DFT results

Q: What does DFT-PBEsol give for Ta2O5 in Pmmn?
A: The theoretical smallest direct gap is 2.726 eV.
In experiments on Ta2O5 (Amm2), the band gap is 4.0 eV (powder, diffuse reflectance).

Q: What does DFT-PBEsol give for ordered Cd0.5Zn0.5Te in R3m?
A: The theoretical smallest direct gap is 0.720 eV.

Q: What does PBEsol+D3(BJ) give for AuI in P42/ncm (+1.5% biaxial strain in the (001) plane)?
A: The theoretical smallest direct gap is 1.669 eV.

Q: What does DFT-r2SCAN give for ordered Hf0.25Ti0.75O2 in Immm (+1.2% biaxial strain in the (001) plane)?
A: The theoretical smallest direct gap is 2.447 eV.

Task: estimate the HSEsol result for a sheet of Sb2Te3 (+1.5% biaxial strain in its plane).
Answer: theoretical smallest direct gap 1.113 eV

Q: What does RPBE give for ordered Al0.5Ga0.5N in P3m1 (at 3 GPa)?
A: The theoretical smallest direct gap is 2.732 eV.

Q: What does MS2 give for ordered AlP0.5As0.5 in P3m1?
A: The theoretical smallest direct gap is 2.571 eV.

Q: What does DFT-PBE give for HP-clinoenstatite MgSiO3?
A: The theoretical smallest direct gap is 4.862 eV.
Experimentally, MgSiO3 (enstatite, Pbca) has a band gap of 8.8 eV (300 K, normal-incidence specular reflectance).